Simulation summary

At the HSEsol level, monoclinic PbCrO4 in #14 shows a lattice constant a of 6.735 Å, a lattice constant b of 7.384 Å, a lattice constant c of 8.674 Å and a cell angle β of 126.91 degrees. In experiments on PbCrO4 (P21/c), b = 7.41, c = 6.779 Å (monazite-type monoclinic, 300 K, P21/n setting, powder XRD, on the paper's own axes).

At the RPBE level, FeB-type YPt shows a lattice constant a of 7.152 Å, a lattice constant b of 4.552 Å and a lattice constant c of 5.633 Å.

At the vdW-DF-cx level, tetragonal EuSe2 in #140 shows a lattice constant a of 6.283 Å and a lattice constant c of 7.514 Å. Measurements on it find a = 6.396, c = 7.859 Å (tetragonal, single crystal, 273 K, single-crystal X-ray diffraction).

According to r2SCAN+D4, monoclinic Tl2Hg3Se4 in #15 has a lattice constant a of 12.123 Å, a lattice constant b of 6.966 Å, a lattice constant c of 13.449 Å and a cell angle β of 115.97 degrees.

According to DFT (LDA), rhombohedral BiSbTeSe2 in #160 has a lattice constant a of 4.131 Å and a lattice constant c of 28.468 Å. Experimentally, it has a = 4.16, c = 29.41 Å (powder XRD of crushed crystals).

At the SCAN level, orthorhombic Cs2HgSe2 in #55 shows a lattice constant a of 8.274 Å, a lattice constant b of 10.411 Å and a lattice constant c of 4.781 Å. When it is measured, a = 8.185, b = 10.33, c = 4.711 Å (100 K, diffraction, on the paper's own axes).

At the DFT-PBEsol level, monoclinic BaAl4Se7 in #7 shows a lattice constant a of 7.625 Å, a lattice constant b of 6.504 Å, a lattice constant c of 14.638 Å and a cell angle β of 121.19 degrees.

According to vdW-DF-cx, orthorhombic Co2SiO4 in #62 has a lattice constant a of 9.952 Å, a lattice constant b of 5.860 Å and a lattice constant c of 4.850 Å. In experiments on it, a = 10.287, b = 5.989, c = 4.778 Å (55 K, diffraction, on the paper's own axes).

According to HSEsol, C14 HfMn2 in P63/mmc has a lattice constant a of 5.331 Å and a lattice constant c of 8.483 Å. Experiment gives HfMn2 (P63/mmc) a = 5.007, c = 8.237 Å (MgZn2 type (C14)).

According to r2SCAN-L, alpha-ThC2 in #15 has a lattice constant a of 6.737 Å, a lattice constant b of 4.249 Å, a lattice constant c of 6.742 Å and a cell angle β of 103.49 degrees. Experimentally, it has a = 6.691, b = 4.231, c = 6.744 Å (monoclinic C2/c, powder, on the paper's own axes).

At the MS2 level, orthorhombic CsErZnSe3 in #63 shows a lattice constant a of 4.102 Å, a lattice constant b of 16.077 Å and a lattice constant c of 10.794 Å. Measurements on CsErZnSe3 (Cmcm) find a = 4.117, b = 15.816, c = 10.857 Å (153 K, diffraction, on the paper's own axes).

According to HSEsol, RbInS2 in C2/c has a lattice constant a of 11.059 Å, a lattice constant b of 11.058 Å, a lattice constant c of 15.526 Å and a cell angle β of 100.30 degrees. In the lab, RbInS2 (C2/c) shows a = 11.065, b = 11.064, c = 15.58 Å (single crystal, 153 K, single-crystal X-ray diffraction, on the paper's own axes).